orthorhombic cadmium zinc lead oxide (CdZnPbO₄) [Pmma] / PBE / density: 7.540 g/cm³ / mean distance to the nearest neighbour: 2.091 Å / lattice constant a: 6.358 Å / lattice constant b: 3.415 Å / lattice constant c: 9.108 Å / mean distance from the Pb site to its 6 nearest neighbours: 2.242 Å
tetragonal lead ruthenium tin oxide (Pb₂RuSnO₆) [P4/mmm] / r2SCAN (remark: doubtful) / net magnetic moment: 0.20 μB per atom
hexagonal Co₃Hf₃Ge₂Si [P6̄2m] / PBEsol / formation energy: -0.77 eV per atom
trigonal VTaCN [P31m] / r2SCAN / density of states within about 0.4 eV of the Fermi level: 0.603 states/eV per atom
tetragonal In₅SbAs₄ [I4̄m2] / PET-OMat-S (machine-learned potential) / elastic constant C44: 31.59 GPa / Poisson's ratio (Hill average): 0.280 / Vickers hardness (empirical estimate): 3.549 GPa / longitudinal speed of sound in a polycrystal: 3.798 km/s / transverse speed of sound in a polycrystal: 2.099 km/s / elastic Debye temperature: 221.7 K
rhombohedral aluminum gallium magnesium oxide (AlGaMgO₄) [R3m], at p = 3 GPa / PET-OMat-S (machine-learned potential) / volume: 10.5 Å³ per atom
tetragonal strontium calcium ruthenium oxide (SrCaRu₂O₆) [I4̄2m] / r2SCAN+D3(BJ) / density of states within about 0.2 eV of the Fermi level: 0.265 states/eV per atom / spin polarisation near the Fermi level: -98.39 % / largest spin moment on one atom: 1.109 μB
cubic ruthenium ditelluride / PBE (remark: doubtful: the gap is so narrow that the bands may be crossed or inverted) / calculated band gap: 0.09 eV [expt.: band gap = 0.39 eV (single crystal, optical absorption)]
monoclinic ZrSi₅N₈ [Pm], same cell size and shape as GeSi₅N₈ / PBE / calculated band gap: 2.91 eV
orthorhombic lead mercury oxide (PbHgO₂) [Pmma], same cell size and shape as PbCdO₂ / vdW-DF-cx (remark: doubtful: it relaxed to a cell whose proportions differ from the given one's by over 8%) / density of states within about 0.2 eV of the Fermi level: 0.178 states/eV per atom
tetragonal Ti-V-Cu-Pb compound TiVCu₃Pb₃ [P4mm] / PBEsol / density of states within about 0.2 eV of the Fermi level: 0.792 states/eV per atom / spin polarisation near the Fermi level: 37.51 % / largest spin moment on one atom: 1.858 μB
NaLaZr2O6 [P4/mmm] / r2SCAN / lattice constant a: 4.088 Å / lattice constant c: 8.338 Å / density: 5.247 g/cm³ / mean distance to the nearest neighbour: 2.216 Å / shortest distance from Zr to another atom: 2.053 Å